Simulation summary

Cd2Hg3ZnS6 (Cm) by LC-ωPBE -> computed band gap 6.11 eV
AgAu2InNi (P3m1) by r²SCAN+rVV10 -> computed band gap 0.00 eV
rutile-type O2Zr, +1% (001) biaxial strain by TASK -> computed band gap 4.76 eV [experimental value: unstrained O2Zr (phase not stated): band gap = 5.8 eV]
Fe2Si (P-3m1), applied [0001]–[11-20] shear of +0.75% by PBEsol+DMFT -> computed band gap 0.00 eV
wurtzite BeO, +2% [1-100] uniaxial strain, lateral dimensions fixed by DFT-HSE06 -> computed band gap 9.33 eV [experimental value: unstrained BeO (P63mc): band gap = 10.5 eV]
FeMnMo2 (F-43m) by AM05 -> computed band gap 0.00 eV
Ge3Sn (P3m1), -3% [11-20] uniaxial strain, lateral dimensions fixed by DFT-r2SCAN -> computed band gap 0.00 eV
Ba2Cl2FH (P-4m2) by vdW-DF2 -> computed band gap 4.04 eV
CGe4SiSn2 (Fmm2), +1.6% [001] uniaxial strain by vdW-DF2 -> computed band gap 0.00 eV
HgMg3O4 (R-3m) by M06-SX -> computed band gap 2.80 eV
O8RbS2Sc (P-3m1) by DFT-HSE06 -> computed band gap 6.22 eV
MgMoO4 (C2/c) by DFT-HSE06 -> computed band gap 4.42 eV [experimental value: MgMoO4 (C2/m): optical gap = 4.97 eV (the energy at which the edge's Urbach tails converge, from 100 to 500 K, by optical absorption, on a single crystal)]
CsF5K2Rb2 (C2/m), -3% [001] uniaxial strain, lateral dimensions fixed by DFT-r2SCAN -> computed band gap 6.57 eV
Cd2HgMgSSe3 (Pm) by DFT-PBEsol -> computed band gap 0.54 eV
TiGeO4 (I-4m2) by DD-RSH-CAM -> computed band gap 5.39 eV
monoclinic CNRb by DFT-HSE06 -> computed band gap 7.02 eV
rock-salt CaSe (Fm-3m) by WC -> computed band gap 1.88 eV [experimental value: band gap = 3.85 eV]
PtCoCuAl2 (Cm) by DFT-r2SCAN -> computed band gap 0.00 eV
BBrO3Sn2 (P321) by DFT-HSE06 -> computed band gap 3.34 eV
Ge6SiSn (I-4), +3% (001) biaxial strain by SCAN+rVV10 -> computed band gap 0.00 eV
Cs2Li2MgS4Zn (C222) by DFT-HSE06 -> computed band gap 4.07 eV
Ca5Se4Te (I4/m) by WC -> computed band gap 1.83 eV
Se2Sr (C2/c), lattice parameters set to SrS2 values by WC+SOC -> computed band gap 0.39 eV
zincblende BeSe by GW (G0W0@HSE06) -> computed band gap 4.15 eV [experimental value: band gap = 4.3 eV (adamantine, 300 K)]
F3W (C2/m) by optB88-vdW -> computed band gap 0.53 eV
O2Pb (Pnnm) by DFT-HSE06 -> computed band gap 0.36 eV [experimental value: O2Pb (β, P42/mnm): optical gap = 1.7 eV]
AlAs3Ga2 (P3m1), under 4 GPa by HSE12s -> computed band gap 1.95 eV
Rb2In2PbSn (P4mm) by DFT-PBEsol -> computed band gap 0.00 eV
CdGaZr4 (I422), +1% [110] uniaxial strain by r²SCAN+SOC -> computed band gap 0.00 eV
Hg4S5Zn (I-4m2), -0.5% [100] uniaxial strain by DFT-HSE06 -> computed band gap 0.74 eV
AlN4Sc2Y (Pmmm) by DFT-HSE06 -> computed band gap 1.24 eV
As2W (C2/m), +3% [010] uniaxial strain, lateral dimensions fixed by DFT-HSE06 -> computed band gap 0.00 eV